crystal & space group & system & theory & remark & result & measured \\
\hline
CsKCa2Sb2 & P4mm & - & HSE06 hybrid DFT & - & computed smallest direct gap 2.146 eV & - \\
zincblende magnesium telluride & - & uniaxial strain ∥ [001]: -1% & GW (G₀W₀@r2SCAN) & - & computed smallest direct gap 3.998 eV & unstrained MgTe (F-43m): band gap 3.67 eV (2 K) \\
Mg$_{2}$PbS$_{3}$ & P$\bar{3}$m1 & - & M05 & - & computed smallest direct gap 3.384 eV & - \\
VF5 & Cc & at 1.5 GPa & rVV10 & - & computed smallest direct gap 3.212 eV & - \\
1T-tin diselenide & - & - & revM11 & - & computed smallest direct gap 5.993 eV & smallest direct gap 1.97 eV (CdI2 type, single crystal, 77 K, allowed direct transitions, optical absorption edge) \\
SrCdS$_{2}$O$_{8}$ & P$\bar{3}$m1 & - & r2SCAN+rVV10 & - & computed smallest direct gap 4.870 eV & - \\
HfZrSnS$_{6}$ & Cm & (001) in-plane biaxial strain of +2%, no out-of-plane cell relaxation & GLLB-SC & - & computed smallest direct gap 2.037 eV & - \\
1T-hafnium diselenide & P$\bar{3}$m1 & under uniaxial strain of -2.4% in the [11$\bar{2}$0] direction, other dimensions fixed & rev-vdW-DF2 & doubtful: the gap is so narrow that the bands may be crossed or inverted & computed smallest direct gap 1.166 eV & unstrained HfSe2 (1T, P-3m1): smallest direct gap 2.02 eV (reflectivity) \\
NbRhGe & F-43m & - & revM06 & - & computed smallest direct gap 3.299 eV & - \\
Cu$_{2}$InAlTe$_{4}$ & I$\bar{4}$ & - & HSE06 hybrid DFT & - & computed smallest direct gap 1.505 eV; hole mass (harmonic mean over directions) 0.236 m_e & - \\
PbCd$_{3}$Se$_{4}$ & Cm & - & r2SCANh & - & computed smallest direct gap 2.308 eV & - \\
CaAgSb & P6$_{3}$mc & - & SCAN+rVV10 & - & computed smallest direct gap 0.550 eV & - \\
Ba2Ca2SiGeTe8 & Pm & - & evGW0@r2SCAN & - & computed smallest direct gap 1.939 eV & - \\
magnesium hexafluorostannate & R$\bar{3}$ & - & HSE06 hybrid DFT & - & computed smallest direct gap 5.926 eV & - \\
Y$_{3}$InS$_{6}$ & R3 & - & GGA-PBEsol & - & computed smallest direct gap 2.056 eV & - \\
LaMoN$_{3}$ & Cmcm & - & DD-r2SCANH & - & computed smallest direct gap 2.094 eV & - \\
LaAuSe$_{2}$ & C2/m & biaxially strained by -3% in the (001) plane & M05-2X & - & computed smallest direct gap 4.407 eV & - \\
HfTi$_{2}$GeO$_{8}$ & Cmmm & at the lattice parameters of HfSn$_{2}$GeO$_{8}$ & DFT-LDA & - & computed smallest direct gap 1.619 eV & - \\
wurtzite gallium phosphide & P6$_{3}$mc & biaxially strained by +0.5% in the (11$\bar{2}$0) plane & HSE06 hybrid DFT & - & computed smallest direct gap 2.187 eV & GaP (wurtzite, P63mc): band gap 2.13 eV (nanostructure, 4 K) \\
InGa2AlP4 & I-4 & - & MS-B86bl & - & computed smallest direct gap 2.012 eV & - \\
lithium thiogallate & P$\bar{4}$m2 & at the lattice parameters of LiInS$_{2}$ & HSE06 hybrid DFT & - & computed smallest direct gap 2.646 eV & LiGaS2 (Pna21): optical gap 4.02 eV (at 80 K, from a Tauc plot of absorption, on a single crystal) \\
Ga$_{2}$AlPAs$_{2}$ & P3m1 & external pressure of 2 GPa & GGA-PBEsol & - & computed smallest direct gap 1.176 eV & - \\
ZnPb$_{3}$O$_{4}$ & Pmm2 & - & r2SCAN0+SOC & - & computed smallest direct gap 4.060 eV & - \\
MgCd$_{2}$O$_{3}$ & Cc & - & DFT-LDA & - & computed smallest direct gap 0.475 eV & - \\
FrK3Cl4 & Cmmm & - & GGA-PBEsol & - & computed smallest direct gap 4.634 eV & - \\
MgHgBeS$_{3}$ & Imm2 & - & GGA-PBEsol & - & computed smallest direct gap 1.526 eV & - \\
Ba$_{3}$Mg$_{2}$Cu$_{2}$As$_{4}$ & P$\bar{3}$m1 & - & HSE06 hybrid DFT & - & computed smallest direct gap 1.253 eV; hole mass (harmonic mean over directions) 0.190 m_e & - \\
Zn2PBr & I-42d & -1% uniaxial strain along [001] & RS-DDH & - & computed smallest direct gap 3.041 eV & - \\
PbHg$_{3}$Se$_{2}$Te$_{2}$ & Cm & - & PBEsol0 & - & computed smallest direct gap 1.392 eV & - \\
CH2N4 & P1 & - & DFT-LDA & - & computed smallest direct gap 4.941 eV & - \\
ScNaSSe & R3m & on the lattice of ScAgSSe & HSE06 hybrid DFT & - & computed smallest direct gap 3.383 eV & - \\
Rb$_{2}$CuAgZn$_{2}$Se$_{4}$ & C2/m & uniaxial strain ∥ [100]: -0.8% & HSE06 hybrid DFT & - & computed smallest direct gap 2.782 eV & - \\